DFT results

Q: What does r2SCAN meta-GGA give for orthorhombic B₂BeCSr (space group Pnma)?
A: The energy of formation is -0.25 eV/atom.

Q: What does r2SCAN+U give for La3FeO5 (space group Pmmm)?
A: The energy of formation is -3.09 eV/atom.

Task: estimate the r2SCAN+rVV10 result for rhombohedral Au₃Bi₂CsK₂ (space group R-3m).
Answer: energy of formation -0.44 eV/atom

Q: What does r2SCAN+U+rVV10 give for CsTiBr4 (space group Cmcm)?
A: The energy of formation is -1.60 eV/atom.

As measured, Co2SiTi (Fm-3m) has a formation enthalpy of -245 kJ/mol (give or take 0.018, at 298 K, by direct synthesis calorimetry).
Task: estimate the r2SCAN+rVV10 result for cubic Co₂SiTi (space group Fm-3m).
Answer: energy of formation -0.70 eV/atom

Q: What does r2SCAN meta-GGA give for W2CoOs4Ir (space group Amm2)?
A: The energy of formation is -0.10 eV/atom.

Q: What does DFT (PBE) give for HfNiSn (space group P-62c)?
A: The energy of formation is -0.44 eV/atom.

Task: estimate the r2SCAN meta-GGA result for hexagonal CsSbZn (space group P6₃/mmc).
Answer: energy of formation -0.51 eV/atom

Q: What does r2SCAN+rVV10 give for cubic InO₃Ta (space group Pm-3m)?
A: The energy of formation is -2.33 eV/atom.

Task: estimate the r2SCAN+U result for orthorhombic Co₃LiO₅ (space group Cmcm).
Answer: energy of formation -1.26 eV/atom

Task: estimate the r2SCAN+rVV10 result for monoclinic FePS (space group P2₁/c).
Answer: energy of formation -0.54 eV/atom

Task: estimate the r2SCAN+rVV10 result for orthorhombic Zn(OH)₂·H₂O (space group Fdd2).
Answer: energy of formation -1.20 eV/atom